First-principles data

Sc2SeTe2 in R-3m by DFT-r2SCAN (remark: doubtful: it includes the strain energy of another functional's geometry) => formation energy from the elements -1.6 eV per atom
Ca3Au2Mg2Sb4 in P-3m1 by DFT-PBEsol => formation energy from the elements -0.8 eV per atom
ZnZrPd2 in P63/mmc by DFT (LDA) => formation energy from the elements -0.7 eV per atom
Co2Ag in I4/mmm by DFT-r2SCAN (remark: doubtful: it relaxed to a cell whose proportions differ from the given one's by over 8%) => formation energy from the elements 0.3 eV per atom
KLiZnS2 in I-4m2 by DFT-PBEsol => formation energy from the elements -1.1 eV per atom
1T-titanium(IV) sulfide by HSE06+D3(BJ) (remark: doubtful: it includes the strain energy of another functional's geometry) => formation energy from the elements -1.5 eV per atom; vs measured: formation enthalpy = -407 kJ/mol (powder, thermochemical tables of Kubaschewski et al.)
ZrTaSi3C5 in Cm by DFT-r2SCAN => formation energy from the elements -0.1 eV per atom
MgPdAu6 in I4/mmm by DFT-PBEsol => formation energy from the elements -0.3 eV per atom
La3Pd4Cd4 in Immm by DFT-r2SCAN => formation energy from the elements -0.7 eV per atom
Mo4Mn5CrNi2 in C2/m by DFT-PBEsol => formation energy from the elements -0.1 eV per atom
Cu2NF in I41/amd by DFT-PBEsol => formation energy from the elements -0.1 eV per atom
Mg3SSe2 in P3m1 by DFT-PBEsol => formation energy from the elements -1.3 eV per atom
MnAlSn in P4/nmm by DFT-r2SCAN (remark: doubtful: it includes the strain energy of another functional's geometry) => formation energy from the elements -0.1 eV per atom
SnCdSSe in P2/m by DFT-r2SCAN => formation energy from the elements -0.5 eV per atom
ordered Ga0.8Al0.2As0.4Sb0.6 in Imm2 by DFT-HSE06 => formation energy from the elements -0.3 eV per atom
Hf2Pt3Ru3 in Pmmm by optB88-vdW (remark: doubtful: it includes the strain energy of another functional's geometry) => formation energy from the elements -0.7 eV per atom